Simulation summary

| Compound | Space group | System | Method | Remark | Result | measured |
|---|---|---|---|---|---|---|
| Ta8Co3Ni | P422 | - | PBE | - | E$_f$ -0.25 eV/atom | - |
| trigonal ZrLi$_2$N$_2$ | P-3m1 | neutral Zr monovacancy, supercell size: 45 atoms, reference: pure elements | LDA | doubtful: it includes the strain energy of another functional's geometry | E$_f$ 11.78 eV | - |
| rhombohedral CrAuO$_2$(11-20) surface | R-3m | 6.1 Å thick film | vdW-DF-C09 | doubtful: it includes the strain energy of another functional's geometry | E$_{surf}$ 1.71 J m⁻² | - |
| cotunnite-type CaH2 | Pnma | neutral O interstitial, 48-atom cell, H-rich | PBE | - | E$_f$ -3.58 eV | - |
| hexagonal ordered CdTe$_{0.75}$Se$_{0.25}$ | P6$_3$mc | - | PET-MAD-S 1.6+D3(BJ) (machine-learned potential) | - | formation energy referenced to the P63mc phases of CdTe and CdSe 6.704 meV per atom | - |
| BaSrCa8 | P4/m | (110) surface, 18.6 Å film | r2SCAN | - | DOS near E$_F$ (about ±0.2 eV) 1.257 states/eV per atom | - |
| orthorhombic Pt$_2$Nb | Immm | - | PET-OMAD-S (machine-learned potential) | - | E$_f$ -0.73 eV/atom | - |
| trigonal Ga$_3$InTe$_2$Se$_2$ | P3m1 | substitutional Hg on the Ga site (site 2 of 3), 1 out of 12 | LDA | doubtful: a missing or small moment may come from starting with too little spin, or none | total spin magnetic moment of the cell 0.000 Bohr magnetons; largest local magnetic moment (spin contribution) 0.000 Bohr magnetons | - |
| monoclinic Ti$_2$FeS$_4$(001) surface | C2/m | 15.0 Å thick film | r2SCAN+rVV10 | doubtful | work function 5.07 eV | - |
| TiRh | R-3m | - | PBEsol | - | cell volume per atom 14.9 Å³/atom | TiRh (P4/mmm): volume 14.95 Å³/atom (diffraction) |
| rhombohedral AlTi$_3$O$_6$ | R3 | - | SevenNet-0 (machine-learned potential) | - | modulus of rigidity (Hill average) 58.61 GPa; Young's modulus (Voigt–Reuss–Hill average) 159.4 GPa; max. Γ phonon freq. (computed cell) 589.3 cm⁻¹; formation energy referenced to the R-3c phases of Al$_2$O$_3$ and Ti$_2$O$_3$ 43.58 meV per atom | - |
| lonsdaleite Si(10-10) surface | - | H-terminated 9.9 Å slab | WC | - | EA 3.81 eV | - |
| SrB4S7 | Pmn21 | K substituting for Sr, 1 in 4 | r2SCAN+rVV10 | doubtful: it includes the strain energy of another functional's geometry | substitution energy 3.37 eV | - |
| orthorhombic ZnCd$_2$Te$_3$(110) surface | Cmc2$_1$ | 4.4 Å thick film | PBEsol | - | EA 3.24 eV | - |
| tetragonal CaMnAsBi | I-4m2 | (001) biaxial strain ε$_∥$ = +3%, ordered-cell indexing | r2SCAN+rVV10 | - | largest local magnetic moment (spin contribution) 4.021 Bohr magnetons | - |
| orthorhombic InCl(001) surface | Cmcm | 11.2 Å thick film | PBEsol | - | E$_{surf}$ 0.17 J m⁻² | - |
| trigonal WSnS$_2$Te$_2$ | P3m1 | - | PBEsol | - | calculated bandgap energy 0.00 eV | - |
| β-Si3N4 | P63/m | (0001) surface, 7.3 Å film | PBE | - | valence band maximum below the vacuum level 5.88 eV | - |
| antifluorite PbMg$_2$ | - | substitutional In on the Mg site, 1 out of 16 | r2SCAN | - | DOS near E$_F$ (about ±0.4 eV) 0.137 states/eV per atom | - |
| L11 CuNi(10-10) surface | R-3m | 5.7 Å thick film | PET-OMat-S (machine-learned potential) | - | E$_{surf}$ 2.07 J m⁻² | - |
| cubic AlN | Fm-3m | - | r2SCAN | - | cell volume per atom 8.2 Å³/atom | AlN (P63mc): volume 10.43 Å³/atom (diffraction) |
| AgInCl4 | P-1 | - | PET-OMat-S+D3(BJ) (machine-learned potential) | - | cell volume per atom 25.1 Å³/atom | - |
| triclinic Al$_3$GaMg$_2$O$_8$ | P1 | neutral antisite Ga on the Al sublattice (site 2 of 3), supercell size: 28 atoms, reference: pure elements | PBEsol | doubtful: it relaxed to a cell whose proportions differ from the given one's by over 8% | E$_f$ 3.17 eV | - |
| orthorhombic PtHfSi$_2$(010) surface | Pmc2$_1$ | 13.6 Å thick film | PBEsol | - | average nearest-neighbor distance 2.525 angstrom; film thickness (nucleus to nucleus) 12.62 angstrom; separation of the closest pair of atoms 2.442 angstrom | - |